DFT results

Sr3La2O6 in I4/mmm by DFT-r2SCAN -> mean atomic volume 19.3 Å3/atom
InGa2AlAs4 in #25, +2.4% biaxial strain in the (100) plane by DFT-HSE06 -> mean atomic volume 25.1 Å3/atom
Ti2NbSi2 in #127 by MS-PBEl -> mean atomic volume 15.4 Å3/atom
ZrNI in #129 by HSE06+D3(BJ) -> mean atomic volume 20.7 Å3/atom
Zr4Ta4Si3Ge in #107 by DFT-r2SCAN -> mean atomic volume 18.3 Å3/atom
Ba2RuRhPb2 in #115 by DFT-PBEsol -> mean atomic volume 28.6 Å3/atom
Al2In2AsSb3 in #5 by CAM-B3LYP+SOC -> mean atomic volume 30.1 Å3/atom
Zr7Au in #123 by AM05 -> mean atomic volume 21.0 Å3/atom
Hf5FeS6 in P-31m by DFT-PBEsol (remark: not the ground state) -> mean atomic volume 16.2 Å3/atom
tetragonal SrCuO2, -0.8% biaxial strain in the (001) plane by DFT-PBEsol -> mean atomic volume 12.9 Å3/atom
InGa3P2As2 in #115 by DFT-PBEsol -> mean atomic volume 22.6 Å3/atom
Sn2STeSe2 in #8 by PET-MAD-S 1.6+D3(BJ) (machine-learned potential) (remark: doubtful: it relaxed to a cell whose proportions differ from the given one's by over 8%) -> mean atomic volume 34.0 Å3/atom
HfIrRhNi in #47 by DFT-PBEsol -> mean atomic volume 14.2 Å3/atom
HfTiO4 in #109, +1.2% uniaxial strain along [001] by rev-vdW-DF2 -> mean atomic volume 11.6 Å3/atom
Cd4S3Te in #8, -0.5% uniaxial strain along [100] by r2SCAN+rVV10 -> mean atomic volume 27.2 Å3/atom
CsMgZn3As3 in Pmm2 by SG4 -> mean atomic volume 23.2 Å3/atom
TaAs2 in #180, at 10 GPa by DFT-r2SCAN -> mean atomic volume 15.8 Å3/atom
MoPt2 in #71 by PET-OMAD-S (machine-learned potential) -> mean atomic volume 14.9 Å3/atom; vs experimental value: volume 15.06 Å³/atom (diffraction)
Na4BaP2 in R-3m by PET-OMat-S+D3(BJ) (machine-learned potential) -> mean atomic volume 24.4 Å3/atom
Y2Au2Al in #65 by DFT-r2SCAN -> mean atomic volume 22.5 Å3/atom
LaScSb in #129 by DFT-PBEsol -> mean atomic volume 27.5 Å3/atom
LaIrH6 in R-3m by DFT-r2SCAN -> mean atomic volume 9.4 Å3/atom
TiAu5 in #65, at 20 GPa by DFT-PBEsol -> mean atomic volume 15.3 Å3/atom
Tl2Cu6Se3S in #8 by DFT-r2SCAN -> mean atomic volume 19.3 Å3/atom
K2NaInI4 in #10, +1.5% uniaxial strain along [010] by DFT-r2SCAN -> mean atomic volume 41.9 Å3/atom
RbNaCdSnCl6 in #146 by DFT-PBEsol -> mean atomic volume 28.2 Å3/atom
Li4NI in #166 by PET-MAD-S 1.6 (machine-learned potential) -> mean atomic volume 15.7 Å3/atom
SrMgPtGe2 in #119 by optB88-vdW -> mean atomic volume 21.0 Å3/atom
HfW2MoSi4 in #6 by DFT-PBEsol -> mean atomic volume 14.6 Å3/atom
delafossite AgAlO2 in R-3m, +2.4% biaxial strain in the (10-10) plane by r2SCAN+D4 -> mean atomic volume 11.3 Å3/atom; vs experimental value: unstrained AgAlO2 (P63/mmc): volume 11.09 Å³/atom (diffraction)
Mg2PbS3 in #164, +1% biaxial strain in the (0001) plane by DFT-r2SCAN -> mean atomic volume 20.7 Å3/atom
Co9Ni2Ir in #189 by DFT-r2SCAN -> mean atomic volume 11.0 Å3/atom